Calculated properties

In3GaS4 (P3m1) was studied in PBE+D3(BJ), where its average volume per atom equals 25.1 Å³ per atom. rutile TaO2 (P42/mnm) was studied in DFT (PBEsol), where its average volume per atom equals 11.7 Å³ per atom. As measured, TaO2 (I41/a) has a volume of 11.31 Å³/atom (diffraction). NiZrF6 (Fm-3m, No. 225) was studied in DFT (PBEsol), where its average volume per atom equals 15.8 Å³ per atom. Within DFT (r2SCAN), Cd3HgSe4 (P3m1) is found to have an average volume per atom of 29.1 Å³ per atom. Ga2Al3Sb5 (R3m, No. 160) was studied in BLYP, where its average volume per atom equals 32.3 Å³ per atom. Within MACE-MPA-0 (machine-learned potential), Ti2W2Cu (Cm, No. 8) is found to have an average volume per atom of 15.4 Å³ per atom. Within DFT (PBE), ZrGa2-type TiAl2 (uniaxial [100] strain of +2.4%) is found to have an average volume per atom of 16.2 Å³ per atom. As measured, unstrained TiAl2 (Cmmm) has a volume of 16.09 Å³/atom (diffraction). Ti3Nb3C4 (P3m1) was studied in DFT (r2SCAN), where its average volume per atom equals 12.8 Å³ per atom. Within PET-MAD-S 1.6 (machine-learned potential), SnSi5C3Ge3 (P3m1) is found to have an average volume per atom of 16.3 Å³ per atom. Within PET-OMat-S (machine-learned potential), GaAl2InO6 (R3, No. 146) is found to have an average volume per atom of 10.1 Å³ per atom. Within PW91, MnFeNi2 (Pmmm, No. 47) is found to have an average volume per atom of 11.5 Å³ per atom. Pt4GeSi3 (Cmc2_1, No. 36) (-1% biaxial strain parallel to (001)) was studied in DFT (PBE), where its average volume per atom equals 15.6 Å³ per atom. Within PBE+U, Cs3B2V3O12 (P-62m, No. 189) is found to have an average volume per atom of 12.9 Å³ per atom. Within DFT (PBE), RhCo (R-3m) (+1.2% biaxial strain in the (11-20) plane) is found to have an average volume per atom of 13.1 Å³ per atom. Within DFT (PBE), Cu (copper) is found to have an average volume per atom of 12.1 Å³ per atom. As measured, Cu (Fm-3m) has a volume of 11.81 Å³/atom (diffraction). Sc2ZrAs2Se2 (Pmmm, No. 47) (+3% biaxial strain parallel to (010)) was studied in PET-OMat-S (machine-learned potential), where its average volume per atom equals 24.0 Å³ per atom.